Crystal & Symmetry & Case & Functional & Remark & Result & measured \\
\hline
Zr$_{27}$AsTe$_{26}$ & P-6m2 & (11-20) face & r²SCAN & - & surface energy 1.1 J/m² & - \\
DyRhBi & P-62m & - & r²SCAN & - & bulk modulus K 108 GPa & - \\
InSiS$_{3}$ & P-31m & (10-10) face, slab: large & the study of adsorption in HSE06 (starting from r2SCAN's structures) & - & hybrid-DFT (HSE06) adsorption energy for *H 0.34 eV & - \\
RbAgHfTe3 & P21/m & - & r2SCAN+rVV10 & - & formation enthalpy -0.9 eV per atom & - \\
RuGd$_{2}$LiO$_{6}$ & P2$_{1}$/c & - & r²SCAN & - & formation enthalpy -2.7 eV per atom & - \\
Ga$_{8}$Cd$_{16}$Ag$_{7}$TlS$_{32}$ & Cm & (110) face & r²SCAN & - & surface energy 0.3 J/m² & - \\
La2NiO4 & Cmce & (001) surface & band alignment (HSE06, as a correction to r2SCAN+U) & about 2.0 eV more on a face of like energy & HSE06 conduction band offset relative to GaAs 1.78 eV & - \\
ScGe$_{2}$ & Cmcm & (111) face & r²SCAN & - & work function φ 4.1 eV & - \\
Mn$_{2}$Si & P6$_{3}$/mmc & (11-20) face & r²SCAN & - & surface energy 1.6 J/m² & - \\
NbAs & I41md & (103) surface & r2SCAN+rVV10 & - & surface energy 2.2 J/m² & - \\
Nb$_{2}$SrO$_{6}$ & Fm-3m & - & G0W0 from r2SCAN & - & computed E$_{g}$^G₀W₀ 2.92 eV & Nb2SrO6 (P21/c): band gap 4.18 eV (powder, UV-vis diffuse reflectance absorption edge) \\
Al$_{2}$SrSi$_{2}$ & P-3m1 & - & r²SCAN & - & mass per unit volume 2.90 g/cm³; E$_{compound}$ − E$_{competing}$ phases -63 meV/atom; energy of cohesion 4.02 eV per atom; density of states at the Fermi energy 0.08 per eV per atom & - \\
Pd$_{5}$Fe & Cmmm & (010) face & r²SCAN & - & surface energy 1.6 J/m² & - \\
Pt$_{7}$YSb$_{2}$ & I4/mmm & (118) face & r²SCAN & - & surface energy 1.2 J/m² & - \\
ZnCdMg$_{2}$O$_{4}$ & I-42m & - & diffusion Monte Carlo on cohesion (with LDA's fixed nodes) & - & E$_{coh}$ (DMC) 4.23 eV per atom & - \\
Al$_{2}$TaTi$_{3}$C$_{2}$ & P3m1 & - & r2SCAN+rVV10 & - & mean atomic volume 14 Å^3/atom & - \\
Al$_{3}$Mn & I4/mmm & - & r²SCAN & - & lowest energy change on exchanging the positions of two dissimilar atoms 0.55 eV & - \\
V-phase AlSc$_{2}$Si$_{2}$ & - & - & r²SCAN & - & bulk modulus K 108 GPa & - \\
V$_{3}$SeCl$_{7}$ & P6$_{3}$mc & (10-13) face & r²SCAN & may be polar & surface energy 0.2 J/m² & - \\
Tc$_{2}$WZr & Fm-3m & - & r²SCAN & - & formation enthalpy -0.3 eV per atom & - \\
Mn$_{2}$Ge & P6$_{3}$/mmc & (10-10) face & r²SCAN & - & surface energy 1.3 J/m² & - \\
AgBa$_{6}$Na$_{23}$ & Fm-3m & (331) face & r²SCAN & - & surface energy 0.3 J/m² & - \\
CoVB$_{3}$ & Cmcm & - & r2SCAN+rVV10 & - & Wulff shape elongation 1.03; flatness of the Wulff construction 1.03; area-averaged γ of the equilibrium crystal shape (ECS) 2.902 J/m²; energy of formation for a particle 5 nanometres in size -0.426 eV per atom; equilibrium morphology sphericity 0.90 & - \\
ilmenite-type ZnGeO$_{3}$ & R-3 & (0001) face & r2SCAN+rVV10 & - & semilocal electron affinity χ = E$_{vac}$ − E$_{C}$ 3.51 eV; ionisation energy I at the semilocal level 6.73 eV & - \\
Th$_{2}$Ge & I4/mcm & (332) face & r2SCAN+rVV10 & - & work function φ 3.5 eV & - \\
Hg3BeS4 & I-42m & - & an optimally tuned hybrid with spin-orbit coupling & - & computed band gap E$_{g}$ 1.6 eV & - \\
Ti$_{8}$SrBa$_{7}$O$_{24}$ & I4mm & F interstitial ($\mathrm{F_{i}}$) & r2SCAN, against HSE06's band edges & - & donor level below the CBM 1.17 eV; acceptor transition level relative to the valence band maximum 2.15 eV; depth of the defect's deepest level from the nearer band edge 1.17 eV & - \\
Ir$_{3}$Ni$_{2}$Sr & P6/mmm & - & r²SCAN & - & formation enthalpy -0.2 eV per atom & - \\
Cd$_{2}$TeS & Pna2$_{1}$ & - & r2SCAN+rVV10 & - & mass per unit volume 5.42 g/cm³; E$_{compound}$ − E$_{competing}$ phases 16 meV/atom; energy of cohesion 2.70 eV per atom & - \\
D022 Al$_{3}$V & - & - & r²SCAN & - & rms group velocity of electrons at the Fermi energy 1.97 10⁵ m/s; plasma frequency ω$_{p}$ along a 1.10 eV; b-axis plasma frequency 1.10 eV; plasma energy along the c direction 1.31 eV & - \\
GaCd$_{3}$SbTe$_{3}$ & R3m & (13-41) face & r2SCAN+rVV10 & - & surface energy 0.5 J/m² & - \\
Cd$_{2}$Ge$_{2}$AsP$_{3}$ & C2 & - & r²SCAN & - & magnetic moment per atom 0.0 μB per atom & - \\